Calculated properties

At the non-SCC DFTB (tight binding) level, 19H-SiC (P3m1) shows a cell volume per atom of 11 Å³ per atom. As measured, SiC (P3m1) has a volume of 10.34 Å³/atom (diffraction).
At the PBE level, Mg10TlGa (C2) (-3% biaxial strain in the (001) plane) shows a cell volume per atom of 22 Å³ per atom.
At the PBEsol level, HfZr2GeO8 (I-4) (+1% biaxial strain in the (001) plane) shows a cell volume per atom of 11 Å³ per atom.
At the r²SCAN level, MoC (P63mc) shows a cell volume per atom of 12 Å³ per atom.
At the PBE level, TaNbCo6 (P4/mmm) shows a cell volume per atom of 12 Å³ per atom.
At the PET-OMAD-S (machine-learned potential) level, ZrTaSi2 (Amm2) shows a cell volume per atom of 17 Å³ per atom.
At the SevenNet-0 (machine-learned potential) level, LaYSc2O6 (P4/mmm) shows a cell volume per atom of 13 Å³ per atom.
According to GFN1-xTB (tight binding), Bi2Te3 (R-3m) (biaxially strained by +1.2% in the (0001) plane) has a cell volume per atom of 30 Å³ per atom. Experiment gives unstrained Bi2Te3 (R-3m) a volume of 33.87 Å³/atom (diffraction).
At the PBEsol level, Ga2BAsSb2 (P3m1) shows a cell volume per atom of 23 Å³ per atom.
At the r2SCAN+rVV10 level, Pb2ZrTiO6 (P4/mmm) (at 6 GPa) shows a cell volume per atom of 13 Å³ per atom.
According to PBE, InSc2AlN4 (P-4m2) (-0.75% strain applied along the [100] axis) has a cell volume per atom of 14 Å³ per atom.
According to PET-MAD-S 1.6 (machine-learned potential), HfWN2 (P-6m2) (-0.8% uniaxial strain along [0001]) has a cell volume per atom of 11 Å³ per atom.
According to GFN1-xTB (tight binding), rock-salt AlAs has a cell volume per atom of 17 Å³ per atom. In experiments on AlAs (F-43m), the volume is 22.67 Å³/atom (diffraction).
According to PBEsol, CeRu2Si2 (I4/mmm) has a cell volume per atom of 17 Å³ per atom. Experimentally, it has a volume of 17.15 Å³/atom (diffraction).
According to PET-OMat-S (machine-learned potential), YScGa4Al2N8 (I-4m2) has a cell volume per atom of 13 Å³ per atom.
According to MACE-MPA-0 (machine-learned potential), Ba2SrHf3O9 (Pmm2) has a cell volume per atom of 15 Å³ per atom.
According to PBE, SnHfO2S (P4/mmm) (at 4 gigapascals) has a cell volume per atom of 17 Å³ per atom.
At the PBEsol level, rock-salt SnAs (Fm-3m) shows a cell volume per atom of 23 Å³ per atom.
At the GFN1-xTB (tight binding) level, TiO2 (Pnma) (remark: doubtful: it relaxed to a cell whose proportions differ from the given one's by over 8%) shows a cell volume per atom of 15 Å³ per atom. Experiment gives TiO2 (P42/mnm) a volume of 10.41 Å³/atom (diffraction).
According to PBE, Hf3ZrN4 (Cmmm) (+1.5% strain applied along the [001] axis) has a cell volume per atom of 12 Å³ per atom.
According to PBEsol, CGeSi4 (Imm2) (+1.5% strain applied along the [100] axis) has a cell volume per atom of 17 Å³ per atom.
According to PBEsol, YInN2 (P-3m1) (at 2 gigapascals) has a cell volume per atom of 13 Å³ per atom.
According to PBE, ScMn2Al9 (P6/mmm) has a cell volume per atom of 16 Å³ per atom.
At the PBEsol level, NiPdGe2 (Pmn21) (-4.5% biaxial strain in the (001) plane) shows a cell volume per atom of 14 Å³ per atom.